[PBEsol] Al₂InN₄Sc [I4̄, #82]: volume per atom = 12.5 A^3/atom
[PET-OMat-S (machine-learned potential)] IrPd₃ [C2/c, #15]: volume per atom = 15.0 A^3/atom
[BLYP] As₂In₃P [Imm2, #44]: volume per atom = 30.3 A^3/atom
[PBEsol] 2H-SiC [P63mc], -1% uniaxial strain along [11-20]: volume per atom = 10.3 A^3/atom [observed: unstrained SiC (P63mc): volume = 10.34 Å³/atom (diffraction)]
[PBEsol] ilmenite-type LiNbO3 [R-3], -2.4% biaxial strain in the (0001) plane: volume per atom = 10.6 A^3/atom [observed: unstrained LiNbO3 (R-3): volume = 11.26 Å³/atom (diffraction)]
[PBEsol] SnSi3 [R3m], +1.5% uniaxial strain along [11-20]: volume per atom = 23.5 A^3/atom
[PBEsol] Al₄CoLa [Pmma, #51], -2.4% uniaxial strain along [001]: volume per atom = 17.5 A^3/atom [observed: unstrained Al4CoLa (Pmma): volume = 18.40 Å³/atom (diffraction)]
[PBE] As₂B₅P₂Sb [I4̄m2, #119]: volume per atom = 13.9 A^3/atom
[PBEsol] Al₂NbO₈Ta [Cm, #8], +2% uniaxial strain along [100]: volume per atom = 12.0 A^3/atom
[PBEsol] AlCd₃InO₆ [R3m, #160]: volume per atom = 13.7 A^3/atom
[PBE] H₈HfTiV₄ [I4̄, #82]: volume per atom = 7.9 A^3/atom
[PBEsol] AlTaO4 [P2/c]: volume per atom = 10.1 A^3/atom [observed: AlTaO4 (C2/m): volume = 11.73 Å³/atom (diffraction)]
[PBEsol] rhombohedral Hg: volume per atom = 23.7 A^3/atom [observed: volume = 23.35 Å³/atom (diffraction)]
[PBEsol] Li2VCoS4 [C2/m]: volume per atom = 14.4 A^3/atom
[PET-OMAD-S (machine-learned potential)] N₂NbTa [Cm, #8]: volume per atom = 11.3 A^3/atom
[r²SCAN] HfN₃Zr₂ [P2/m, #10], +1.5% biaxial strain in the (001) plane: volume per atom = 12.1 A^3/atom